Simulation summary

| formula | symmetry | theory | volume [Å³ per atom] | lab value |
|---|---|---|---|---|
| monoclinic Ca2Pd6BiSb | C2/m | DFT-r2SCAN | 20 | - |
| C14H22Cl4N2NiO10 | P-1 | r²SCAN+rVV10 | 10 | - |
| tetragonal (NH4)2MnCl4·2H2O | I-42m | r²SCAN+U+rVV10 | 11 | - |
| monoclinic Tl3AgTe2Se6 | C2/m | r²SCAN+rVV10 | 27 | - |
| rhombohedral Nb2Fe3Co | R-3m | DFT-r2SCAN | 14 | - |
| tetragonal La5Sn2NTe | P4/mmm | r²SCAN+rVV10 | 31 | - |
| orthorhombic LiBa2Ge3 | Fddd | DFT-r2SCAN | 28 | - |
| orthorhombic Ca2Rh3Ga5 | Ibam | DFT-r2SCAN | 18 | - |
| triclinic C14H12ClN5 | P-1 | r²SCAN+rVV10 | 10 | - |
| orthorhombic Ti5Pd6Al | Cmmm | DFT-r2SCAN | 15 | - |
| tetragonal Au2PdSn | P4/mmm | DFT-r2SCAN | 18 | - |
| tetragonal Sc6RuAl | I4/mmm | DFT-r2SCAN | 22 | - |
| Ti6WCo5 | Cmmm | DFT-r2SCAN | 14 | - |
| rhombohedral Mg2Pd4InSn | R-3m | DFT-r2SCAN | 17 | - |
| C23H16O | P-1 | r²SCAN+rVV10 | 9 | - |
| orthorhombic BiPtCr2O8 | Cmmm | r²SCAN+U | 11 | - |
| monoclinic In10SnS14 | Pm | DFT-r2SCAN | 24 | - |
| Rb2PaCl7 | C2/c | r²SCAN+rVV10 | 29 | - |
| CePd3As2 | C2/m | DFT-r2SCAN | 18 | volume = 18.14 Å³/atom (diffraction) |
| Cs2SnI5Br | I4mm | r²SCAN+rVV10 | 42 | - |
| tetragonal In2SnBi | P4/mmm | r²SCAN+rVV10 | 28 | - |
| orthorhombic SrZnP2 | Pnma | DFT-r2SCAN | 21 | - |
| orthorhombic Cu2Zn | Cmcm | DFT-r2SCAN | 12 | - |
| C8H7N3S2 | P212121 | r²SCAN+rVV10 | 10 | - |